Simulation summary

1. ordered CdS$_{0.2}$Te$_{0.8}$ [I$\bar{4}$m2, no. 119]: HSE12s calculated smallest valence-to-conduction band gap at the same k-point 1.487 eV
2. potassium cadmium fluoride KCd$_2$F$_5$ [Immm, no. 71], (100) surface, 5.2 Å thick layer: r2SCAN calculated smallest valence-to-conduction band gap at the same k-point 3.552 eV
3. MgZnO2 [P4/nmm], (100) surface, 7.5 Å film: LDA calculated smallest valence-to-conduction band gap at the same k-point 0.438 eV [measured: MgZnO2 (alloy, P63mc): band gap 4.5 eV (film)]
4. ordered Ga$_{0.4}$Al$_{0.6}$P$_{0.8}$As$_{0.2}$ [Imm2, no. 44], (010) surface, 5.8 Å thick layer: MS1 (remark: doubtful: the cell isn't fully relaxed) calculated smallest valence-to-conduction band gap at the same k-point 0.731 eV
5. RhTeBr [C2/m, no. 12], 2D sheet, 1L: rVV10 calculated smallest valence-to-conduction band gap at the same k-point 0.984 eV
6. wurtzite CdSe [P6$_3$mc, no. 186], (10$\bar{1}$0) surface, 3.7 Å thick layer: r2SCAN+D4 calculated smallest valence-to-conduction band gap at the same k-point 2.121 eV [measured: bulk CdSe (P63mc): band gap 1.7 eV (300 K)]
7. Tl2HgSe2 [Pbam], (010) surface, 17.1 Å film: r2SCAN+rVV10 calculated smallest valence-to-conduction band gap at the same k-point 1.099 eV
8. Th$_2$N$_2$Se [P$\bar{3}$m1, no. 164], (11$\bar{2}$0) surface, 8.0 Å thick layer: HSE06 calculated smallest valence-to-conduction band gap at the same k-point 2.443 eV